With r2SCAN, we obtain for MgSc2Al (space group #225) (remark: without LO-TO splitting) a highest-frequency Γ mode without LO–TO splitting of 288 1/cm. Calculations on GeSi7 (space group #215) (ε_biax = -0.75% in the (001) plane) with PBE (remark: without LO-TO splitting) yield a highest-frequency Γ mode without LO–TO splitting of 501 1/cm. With PBE, we obtain for ZnAg3 (space group Cmmm) (on the lattice of AuAg3) (remark: without LO-TO splitting) a highest-frequency Γ mode without LO–TO splitting of 159 1/cm. With LDA, we obtain for HgZnSSe (space group #160) (uniaxial strain ∥ [0001]: -1.2%) (remark: without LO-TO splitting) a highest-frequency Γ mode without LO–TO splitting of 310 1/cm. With PW91, we obtain for AlN (space group F-43m) (+2% biaxial strain in the (111) plane) (remark: without LO-TO splitting) a highest-frequency Γ mode without LO–TO splitting of 624 1/cm. Measurements on AlN (F-43m) find a highest zone-centre phonon of 646 cm⁻¹ (film, infrared spectroscopic ellipsometry). With MACE-MPA-0 (machine-learned potential), we obtain for P2O2Se (space group I4/mmm) (remark: without LO-TO splitting) a highest-frequency Γ mode without LO–TO splitting of 400 1/cm. Calculations on Cd3GaC (space group #221) with PET-OMat-S (machine-learned potential) (remark: without LO-TO splitting) yield a highest-frequency Γ mode without LO–TO splitting of 383 1/cm. With PBE, we obtain for Mg3ZnO4 (space group Imm2) (+2% uniaxial strain along [100]) (remark: without LO-TO splitting) a highest-frequency Γ mode without LO–TO splitting of 535 1/cm. Calculations on CoAg2Cu (space group #187) with EAM (force field) (remark: without LO-TO splitting) yield a highest-frequency Γ mode without LO–TO splitting of 229 1/cm. Calculations on MgZn5S6 (space group R3) with MACE-MPA-0 (machine-learned potential) (remark: without LO-TO splitting) yield a highest-frequency Γ mode without LO–TO splitting of 330 1/cm. Calculations on K2Ag2SeTe (space group P4mm) with r2SCAN (remark: without LO-TO splitting) yield a highest-frequency Γ mode without LO–TO splitting of 141 1/cm. Calculations on Ir2Au2Ga3Al3 (space group #6) with PET-MAD-S 1.6 (machine-learned potential) (remark: without LO-TO splitting) yield a highest-frequency Γ mode without LO–TO splitting of 350 1/cm. Calculations on CrMoN2 (space group Pmm2) with PBEsol (remark: without LO-TO splitting) yield a highest-frequency Γ mode without LO–TO splitting of 646 1/cm. With CHGNet 0.3.0 (machine-learned potential), we obtain for TiBiFe2O6 (space group #146) (remark: without LO-TO splitting) a highest-frequency Γ mode without LO–TO splitting of 587 1/cm. Calculations on PbZrO2Se (space group #123) with LDA (remark: without LO-TO splitting) yield a highest-frequency Γ mode without LO–TO splitting of 434 1/cm. With r2SCAN, we obtain for SnCSi2O8 (space group #65) (remark: without LO-TO splitting) a highest-frequency Γ mode without LO–TO splitting of 973 1/cm.